Calculated properties

trigonal S4Se2Sn2Ti (space group P3m1, #156), neutral titanium self-interstitial (Ti_i), 36-atom supercell, elemental reference states; rev-vdW-DF2; ΔEf -2.05 eV
trigonal Al2AsP (space group P3m1, #156), (11-20) facet, 4.0-Å-thick slab; DFT-PBE; mean NN distance 2.343 Å; slab thickness d between the centres of the outermost atoms 2.559 Å; minimum interatomic distance 2.312 Å
orthorhombic PdPtSi2 (space group Pmc2_1, #26), (010) facet, 12.0-Å-thick slab; DFT-PBEsol; work function 4.81 eV
monoclinic CrO2Pd (space group C2/m, #12); DFT (LDA); largest atomic spin magnetic moment 1.987 Bohr magnetons [lab value: CrO2Pd (delafossite, R-3m): ordered moment 2.2 μB (single crystal, for Cr, 2 K, single-crystal neutron diffraction)]
hexagonal B4MoNb (space group P6/mmm, #191), (11-20) facet, 6.2-Å-thick slab; DFT-PBE (remark: doubtful: it includes the strain energy of another functional's geometry); specific surface energy 2.25 J/m²
hexagonal ClCu2N2Sc (space group P-6m2, #187); DFT-r2SCAN; density of states within about 0.2 eV of the Fermi energy 0.913 states/eV per atom
rhombohedral OTl2 (space group R-3m, #166), nanosheet, layer count 2; r2SCAN+rVV10; effective mass of electrons 0.16 m0
O3-type CrNaS2; DFT-r2SCAN; a-axis lattice constant 3.574 Å; c lattice constant 19.28 Å; calculated density 3.248 g cm⁻³; mean NN distance 2.531 Å; minimum interatomic distance 2.436 Å [lab value: a = 3.534, c = 19.49 Å (CsCl2I type), density 3.3 g/cm³ (caswellsilverite, calculated from cell, X-ray)]